Calculated properties

[GW (G0W0@HSE06)] 1T-HfSe2 (P-3m1), +1.12% shear strain between [11-20] and [1-100]: computed E_g = 1.40 eV; vs experiment: unstrained HfSe2 (CdI2 type, P-3m1): band gap = 1.13 eV (indirect, optical absorption)
[PBEsol+DMFT] TiMnTe4 (P-3m1), -1.5% biaxial strain in the (0001) plane: computed E_g = 0.00 eV
[DFT-HSE06] ScMnGe (P4/nmm): computed E_g = 0.00 eV
[DD-r2SCANH] anatase-type ZrO2 (I41/amd): computed E_g = 6.54 eV; vs experiment: ZrO2 (P21/c): band gap = 5.5 eV
[DFT-HSE06] Mg₄Ta₂Ni₃Pd₃ (P4/mmm), with the lattice vectors of Mg₄Ta₂Pd₃Pt₃: computed E_g = 0.00 eV
[DFT (LDA)] La₂Pt₃Ag₃ (Amm2): computed E_g = 0.00 eV
[DFT-HSE06] TiW2NiSi4 (Pm), +2.4% uniaxial strain along [010], other dimensions held: computed E_g = 0.00 eV
[DFT-PBEsol] Mn₂Ru₂PtNi₃ (C2/m), with the lattice vectors of Mn₂Fe₂PtNi₃: computed E_g = 0.00 eV
[DFT-HSE06] InCuGeS₃ (Ama2), with the lattice vectors of InCuSnS₃ (remark: doubtful: the result may have an error that comes from the set-up or the analysis): computed E_g = 1.52 eV
[SG4] La₃Ru₂NiSn₃ (P6̄2m): computed E_g = 0.00 eV
[r2SCAN+rVV10] VNb₂TaSi₄ (Pmmm), under 12 GPa pressure: computed E_g = 0.00 eV
[PBEsol+DMFT] bcc molybdenum: computed E_g = 0.00 eV; vs experiment: band gap = 0 eV (a metal, no gap)
[DFT-HSE06] Hf₈Ni₄As₃P (Cm), +1.5% (001) biaxial strain: computed E_g = 0.00 eV
[DFT-PBEsol] Hf₃Cu₄SiGe (P6̄): computed E_g = 0.00 eV
[rVV10] HfZrSe₁₀ (Amm2), -3.6% (001) biaxial strain: computed E_g = 0.00 eV
[DFT-HSE06] MgCd₂Zn₆ (C2/m): computed E_g = 0.00 eV
[MS-B86bl] NiPbTeO6 (P312): computed E_g = 0.60 eV
[DFT-HSE06] Sc₂STe₂ (R3̄m), +0.8% (0001) biaxial strain: computed E_g = 0.61 eV
[WC] Co2AgNi5 (P2), -0.75% biaxial strain in the (001) plane: computed E_g = 0.00 eV
[DSH] alpha-PbO2-type tin(IV) oxide (Pbcn), -4.5% (100) biaxial strain: computed E_g = 4.29 eV; vs experiment: SnO2 (Pbcn): band gap = 3.74 eV (film, optical transmission)
[DFT-HSE06] VRh₈ (I4/mmm): computed E_g = 0.00 eV
[HSEsol] ScTiPd₆ (P4/mmm), +2% (001) biaxial strain: computed E_g = 0.00 eV
[DFT-HSE06] gallium(III) antimonide (Pa3̄), -1.6% (111) biaxial strain: computed E_g = 0.00 eV; vs experiment: unstrained GaSb (phase not stated): band gap = 0.7 eV (single crystal, 298 K, E0 transition, optical measurement)
[TM] MoSi (P2₁3): computed E_g = 0.00 eV
[RS-DDH] C₁₈H₄Cl₄As₄S₄ (P1̄), under 0.5 GPa pressure: computed E_g = 2.00 eV
[GW (G0W0@LDA)] cubic CsPbBr3 (Pm-3m): computed E_g = 2.65 eV
[DFT-r2SCAN] Li₂GeSe₃ (Cc): computed E_g = 2.09 eV
[DFT-r2SCAN] Co₂TaAl (P4/mmm): computed E_g = 0.00 eV
[DFT-HSE06] Hg3SnSeTe3 (R3m): computed E_g = 0.00 eV
[optB86b-vdW] C₂₂H₁₄N₂ (P2₁/c): computed E_g = 2.18 eV
[DFT-PBEsol] Zr₈C₄N (P4̄m2): computed E_g = 0.00 eV
[PBEsol+DMFT] vanadium(IV) oxide (I4₁/amd): computed E_g = 0.00 eV; vs experiment: VO2 (monoclinic): band gap = 0.6 eV (semiconducting phase, approximate value)